Simulation summary

Formula, Symmetry, Case, Method, Calculated lowest direct band-gap energy E_dir [eV], experiment
Sr6PbO8, Fm-3m, -, mBJ, 3.294, -
Ca2ZnO3, Pnma, -, evGW0@r2SCAN, 5.124, -
ZnGaAlS2O2, C2, -1% isotropic strain within the (001) plane, DFT-PBEsol, 1.599, -
Cd4HgTe5, I-4m2, -, HISS, 1.435, "Cd4HgTe5 (alloy, F-43m): band gap = 1.05 eV (300 K, optical transmission)"
MgZnCdO3, P1, -, SOGGA, 0.836, -
In3AlSbAs3, Pmm2, at 2 GPa, CAM-B3LYP, 2.890, -
YZrTaO6, P42nm, on the lattice of ScZrTaO6, ωB97X, 10.67, -
B2PAs, I-42d, -, PBE0, 2.762, -